First-principles data

According to HSEsol, zinc monoselenide has a calculated minimum direct band gap of 2.35 eV, a ρ of 5.36 g/cm³ and a decomposition energy (negative if stable) of -509 meV per atom. As measured, it has a band gap of 2.7 eV (zincblende, 298 K) and a density of 5.264 g/cm³ (cubic, single crystal, 300 K).
According to HSE06, SrMg2Si2O7 (space group Cmcm) has a calculated minimum direct band gap of 6.21 eV, a ρ of 3.13 g/cm³ and a decomposition energy (negative if stable) of 15 meV per atom.
At the r²SCAN level, MgBaLi4Te4 (space group #119) shows a calculated minimum direct band gap of 1.94 eV.
At the HSE06 level, germanium(II) iodide (space group #166) shows a calculated minimum direct band gap of 2.63 eV. In experiments on GeI2 (P-3m1), the band gap is 2.59 eV (optical measurement).